First-principles data

1. Cs2TiIBr4Cl in I4mm: PET-OMAD-S+D3(BJ) (machine-learned potential) volume per atom 31.2 Å³ per atom
2. TiNb₂Au₉ in P3̄m1, no. 164: rVV10 (remark: doubtful: a missing or small moment may come from starting with too little spin, or none) magnetization M 0.00 μB per atom
3. Tl₂Pb₂S₃ in C2/m, no. 12: PET-MAD-S 1.6 (machine-learned potential) volume per atom 29.4 Å³ per atom
4. NbPt₂ in I4/mmm, no. 139: HISS+SOC (remark: without LO-TO splitting) highest optical phonon frequency at Γ 181 cm-1
5. La2Al3Ge in P-6m2: hybrid DFT (HSE06) (remark: doubtful: it includes the strain energy of another functional's geometry) E_form -0.69 eV/atom
6. cubic perovskite BaFeO₃, at 1.5 GPa: sX-LDA magnetization M 0.80 μB per atom; vs lab value: BaFeO3 (cubic perovskite, Pm-3m) at ambient pressure: saturation moment per atom = 0.7 μB (powder, in a saturating field, magnetisation)
7. Ti2RhAl5 in Cmmm: mBEEF (remark: doubtful: it includes the strain energy of another functional's geometry) E_form -0.63 eV/atom
8. BaWN₃ in C2/m, no. 12: TPSS theoretical energy band gap 1.21 eV
9. Cd₆S₅Te in Cm, no. 8: vdW-DF theoretical energy band gap 0.47 eV
10. Pb₅SnS₅Se in P3m1, no. 156, +2.4% biaxial strain in the (0001) plane: DFT-PBEsol theoretical energy band gap 0.00 eV
11. AgNCO in P2₁/m, no. 11: rev-vdW-DF2 (remark: without LO-TO splitting) highest optical phonon frequency at Γ 2216 cm-1; vs lab value: highest zone-centre phonon = 2152 cm⁻¹ (powder, FT-IR absorption)
12. YAgSe₂ in C2/m, no. 12: hybrid DFT (HSE06) theoretical energy band gap 2.67 eV